Computed values

In3Ga2AsSb4 [No. 44] was studied in PET-MAD-S 1.6 (machine-learned potential), where its bulk modulus B equals 47 GPa.
RbK2TlBr4 [No. 10] was studied in hybrid DFT (HSE06), where its bulk modulus B equals 14 GPa.
Sc2SeS2 [Fdd2] was studied in PET-MAD-S 1.6 (machine-learned potential), where its bulk modulus B equals 54 GPa.
Within DFT (PBEsol), Ta4Ni3 [No. 191] is found to have a bulk modulus B of 229 GPa.
Within hybrid DFT (HSE06), CrCu3As2 [No. 115] is found to have a bulk modulus B of 93 GPa.
In4BSb5 [No. 44] was studied in DFT (PBEsol), where its bulk modulus B equals 48 GPa.
SrCaPd2Au8 [Imm2] was studied in PET-OMat-S (machine-learned potential), where its bulk modulus B equals 98 GPa.
Within DFT (r2SCAN), cristobalite-type BPO4 [I-4] (at 8 GPa) is found to have a bulk modulus B of 94 GPa. When BPO4 (I-4) is measured, the bulk modulus is 56 GPa (powder, high-pressure X-ray diffraction).